Computed values

compound, space group, functional, B0 (RPA) [GPa], experiment
SrZrNi₂As₂, "P6₃/mmc, #194", the RPA on the bulk modulus (on r2SCAN's orbitals), 99.3, -
scheelite-type yttrium orthovanadate, -, the RPA on the bulk modulus (on r2SCAN's orbitals), 157, "bulk modulus = 138 GPa (powder, high-pressure XRD)"
Hf₃PbC₂, "P6₃/mmc, #194", the RPA on the bulk modulus (on r2SCAN's orbitals), 165, -
Ni₂Ga, "P6₃/mmc, #194", the RPA on the bulk modulus (on r2SCAN's orbitals), 170, -
Si₃Te₂Se, "P-3m1, #164", the RPA on the bulk modulus (on r2SCAN's orbitals), 57.1, -
alpha-ThSi2-type lanthanum digermanide, -, the RPA on the bulk modulus (on r2SCAN's orbitals), 75.9, -
chalcopyrite copper aluminum diselenide, -, the RPA on the bulk modulus (on r2SCAN's orbitals), 71.5, bulk modulus = 84 GPa (chalcopyrite)
LaAu, "Pnma, #62", the RPA on the bulk modulus (on r2SCAN's orbitals), 79.1, -
Ta₂TeSe₂, "P2₁/m, #11", the RPA on the bulk modulus (on r2SCAN's orbitals), 87.2, -
Tl₂BiSbTe₄, "P2/m, #10", the RPA on the bulk modulus (on r2SCAN's orbitals), 34.9, -
LiCuIn₂Se₄, "I-4, #82", the RPA on the bulk modulus (on r2SCAN's orbitals), 50.6, -
Sc₃Ni₂Si₃, "Cmcm, #63", the RPA on the bulk modulus (on r2SCAN's orbitals), 131, -
antiperovskite Sc3AlC, Pm-3m, the RPA on the bulk modulus (on r2SCAN's orbitals), 106, -
TaAsTe, Immm, the RPA on the bulk modulus (on r2SCAN's orbitals), 105.4, -
Sc₃ZnC, "Imma, #74", the RPA on the bulk modulus (on r2SCAN's orbitals), 94.1, -
Sc₅SbSe₄, "Immm, #71", the RPA on the bulk modulus (on r2SCAN's orbitals), 82.4, -
Li₃Au₂In₃, "R3m, #160", the RPA on the bulk modulus (on r2SCAN's orbitals), 68.9, -
rutile tantalum dioxide, "P4₂/mnm, #136", the RPA on the bulk modulus (on r2SCAN's orbitals), 277, -
KSr(CO3)F, P-6m2, the RPA on the bulk modulus (on r2SCAN's orbitals), 50.4, -
Zr₂TiN₂, "C2/m, #12", the RPA on the bulk modulus (on r2SCAN's orbitals), 204, -
FeSi-type ruthenium monosilicide, "P2₁3, #198", the RPA on the bulk modulus (on r2SCAN's orbitals), 216, -
Mo₂SbS₂, "P2₁/m, #11", the RPA on the bulk modulus (on r2SCAN's orbitals), 96.4, -
Zn₂SeS, "P-4m2, #115", the RPA on the bulk modulus (on r2SCAN's orbitals), 71.1, -
Ra5Sb2O2, P4/mmm, the RPA on the bulk modulus (on r2SCAN's orbitals), 38.5, -
YZr₃N₄, "Cmmm, #65", the RPA on the bulk modulus (on r2SCAN's orbitals), 241, -
Sr₃Sc₄O₉, "R3, #146", the RPA on the bulk modulus (on r2SCAN's orbitals), 139, -
SrPd₅, "P6/mmm, #191", the RPA on the bulk modulus (on r2SCAN's orbitals), 117, -
CdZnSi₂As₄, "I-4, #82", the RPA on the bulk modulus (on r2SCAN's orbitals), 74.1, -
Mg₂SeS, "P-4m2, #115", the RPA on the bulk modulus (on r2SCAN's orbitals), 56.3, -
Pt₂Si (diplatinum silicide), "I4/mmm, #139", the RPA on the bulk modulus (on r2SCAN's orbitals), 231.2, -
In2AlAs3, I-4m2, the RPA on the bulk modulus (on r2SCAN's orbitals), 64.5, -
Zn₂SnGeP₄, "I-4, #82", the RPA on the bulk modulus (on r2SCAN's orbitals), 81.1, -